DFT results

## rock-salt RbI, at 1 gigapascals
GW (G0W0 from PBE) results
calculated band gap: 5.97 eV
lab value: RbI (rocksalt, Fm-3m) at ambient pressure: band gap = 6.0 eV (80 K, direct, Γ15(3/2)-Γ1 interband threshold, optical absorption)

## Zn17Th2 (R-3m), constrained to the Th2Co17 lattice
PBEsol results
density of states within about 0.4 eV of the Fermi level: 0.185 states/eV per atom

## FePd (Pm-3m)
PBE results
remark: not the ground state
density of states within about 0.2 eV of the Fermi level: 1.435 states/eV per atom
mean Fermi velocity: 2.785 10⁵ m/s
spin polarisation near the Fermi level: -83.27 %
elastic constant C11: 117.4 GPa
elastic constant C12: 174.9 GPa
elastic constant C44: 63.95 GPa

## ZnSbAsO (P4/nmm)
PBEsol results
volume: 16.7 Å³ per atom

## B5As2Sb3 (R3m)
PBE results
mean electron mass: 0.32 electron masses

## TaSi2C3 (Imm2)
LDA results
calculated band gap: 0.00 eV

## In2YN3 (P-3m1), constrained to the YSc2N3 lattice
PET-MAD-S 1.6 (machine-learned potential) results
bulk modulus: 236 GPa

## Ni4Co2FeMn (Pmm2)
PBE results
net moment: 1.38 μB per atom

## SnCu3 (P63/mmc)
PBEsol results
volume: 13.9 Å³ per atom
lab value: SnCu3 (Cmcm): volume = 14.27 Å³/atom (293 K, diffraction)

## zinc-blende GaAs (F-43m)
LDA results
remark: without LO-TO splitting
top optical phonon: 274 cm⁻¹
lab value: highest zone-centre phonon = 267.5 cm⁻¹ (zone-centre TO phonon)

## PdMn3 (Pmm2)
PET-OMat-S (machine-learned potential) results
shear modulus (Hill average): 83.06 GPa
Young's modulus (Hill average): 187.5 GPa
Poisson's ratio (Hill average): 0.129
longitudinal speed of sound in a polycrystal: 4.610 km/s
transverse speed of sound in a polycrystal: 3.009 km/s
elastic Debye temperature: 425.7 K

## AlScLa2O6 (P4/mmm), at 8 gigapascals
r2SCAN+rVV10 results
calculated band gap: 3.48 eV

## AgKO (I4/mmm), +4.5% shear, axes [110] and [001]
r2SCAN results
mean distance to the nearest neighbour: 2.261 Å
shortest distance from Ag to its first shell of neighbours: 2.052 Å
longest distance from Ag to its first shell of neighbours: 2.052 Å

## MoHfTi2C4 (P2/m), [001] axis strained by +3.6%, remaining dimensions unchanged
PBE results
remark: doubtful
energy relative to the unstrained cell: 21.38 meV/atom

## ZrAl2SrO6 (P4/mmm)
PBE results
hole mass (harmonic mean over directions): 0.798 m_e
shear modulus (Hill average): 131.8 GPa
Young's modulus (Hill average): 321.6 GPa
elastic constant C11: 345.0 GPa
elastic constant C12: 132.9 GPa

## ZnHgSeTe (P3m1)
PBEsol results
volume: 28.3 Å³ per atom

## SnPb3Se4 (P4mm)
rev-vdW-DF2 results
remark: doubtful: the gap is so narrow that the bands may be crossed or inverted
calculated band gap: 0.04 eV

## NbLiO3 (Pna21), +1.2% (001) biaxial strain
PBEsol results
mean electron mass: 0.76 electron masses

## Ru3Pt2 (I4/mmm), +0.8% (001) biaxial strain
PBE results
volume: 14.6 Å³ per atom

## PdPtFe2 (P4/mmm)
PBE results
density of states within about 0.2 eV of the Fermi level: 0.663 states/eV per atom
mean Fermi velocity: 4.580 10⁵ m/s
spin polarisation near the Fermi level: -50.55 %
largest spin moment on one atom: 2.948 μB
Drude plasma energy (mean over directions): 6.217 eV
Drude plasma energy (in the basal plane): 6.512 eV

## Mo2WTaP4 (Pmm2), -0.8% (001) biaxial strain
r2SCAN results
density of states within about 0.2 eV of the Fermi level: 0.354 states/eV per atom
energy relative to the unstrained cell: 2.912 meV/atom
mean in-plane stress, positive in tension: -3.887 GPa

## SnZrSrBaO6 (P42/mmc)
PBEsol results
remark: doubtful
hole mass (harmonic mean over directions): 1.157 m_e

## ZnAl2Se2Te2 (C2)
PBE results
remark: doubtful: it includes the strain energy of another functional's geometry
energy of formation: -0.62 eV per atom

## Sn3Ge3N8 (R3)
PBE results
bulk modulus: 122 GPa